crystal, symmetry, method, remark, bulk modulus [GPa], measured
La4SbAs3, Pm-3m, LDA, -, 71, -
tetragonal Au₂Cu₂Sn, "I4mm, No. 107", PBEsol, -, 129, -
monoclinic CdHgZnS₃, "Cm, No. 8", PBEsol, -, 66, -
Cd4SnGeO8, C2/m, PBEsol, -, 133, -
orthorhombic Sr₄Ag₃AuP₂Sb₂, "Imm2, No. 44", PBEsol, -, 56, -
orthorhombic Ca₂LaSe₃, "Immm, No. 71", PET-OMAD-S (machine-learned potential), -, 55, -
trigonal CaTlSbBr₆, "P312, No. 149", PET-OMAD-S (machine-learned potential), -, 15, -
monoclinic Pb₂Zn₂STe₂Se, "Pm, No. 6", PET-OMAD-S (machine-learned potential), -, 35, -
TiMo2V, F-43m, MACE-MPA-0 (machine-learned potential), -, 192, -
trigonal KLiCdO₂, "P3m1, No. 156", MACE-MPA-0 (machine-learned potential), -, 51, -
CsInO2, R-3m, PET-OMAD-S (machine-learned potential), -, 91, -
hexagonal VZr₂, "P6/mmm, No. 191", HSE06, -, 80, -
rhombohedral RbYSTe, "R3m, No. 160", PET-MAD-S 1.6 (machine-learned potential), -, 39, -
CdLuNO, Pmma, PBEsol, -, 120, -
ZnBe4S2Se3, Imm2, PBEsol, -, 83, -
monoclinic Ag₂Pd₂Ni, "P2/m, No. 10", r²SCAN, doubtful, 142, -
monoclinic RbMgAuSe₂, "P2/c, No. 13", PBEsol, doubtful: it relaxed to a cell whose proportions differ from the given one's by over 8%, 22, -
trigonal LaAl₂C₂, "P3̄m1, No. 164", HSE06, -, 146, -
orthorhombic LaAuZn₂Ga, "Imm2, No. 44", PBEsol, -, 91, -
orthorhombic TiAlAg₂, "Cmcm, No. 63", PET-OMat-S (machine-learned potential), -, 104, -
MgHfCuZn, F-43m, optPBE-vdW, -, 95, -
orthorhombic InAl₅As₆, "C222, No. 21", PBEsol, -, 69, -
CGe7, P3m1, PBEsol, -, 78, -
tetragonal Ca₂IrGaN, "P4/mmm, No. 123", PBEsol, -, 88, -
orthorhombic CaF₂, "Pnnm, No. 58", PBEsol, -, 68, "CaF2 (fluorite, Fm-3m): bulk modulus 82 GPa (Brillouin scattering)"
cubic Ti₄BN₃, "Pm3̄m, No. 221", PET-OMAD-S (machine-learned potential), -, 246, -
hexagonal Pt₆Ge₂Si, "P6̄2m, No. 189", MACE-MPA-0 (machine-learned potential), -, 201, -
orthorhombic YCu₃AgZn₂, "Fmm2, No. 42", PBEsol, -, 113, -
cubic PdAuIn₂, "Fm3̄m, No. 225", PET-OMat-S (machine-learned potential), -, 102, -
tetragonal Al₃NiPt₄, "I4/mmm, No. 139", PET-OMat-S (machine-learned potential), -, 198, -
monoclinic AuPS₂, "Pm, No. 6", PET-MAD-S 1.6+D3(BJ) (machine-learned potential), -, 27, -
rhombohedral Cd₂Hg₅Te₇, "R3m, No. 160", PET-OMat-S (machine-learned potential), -, 34, -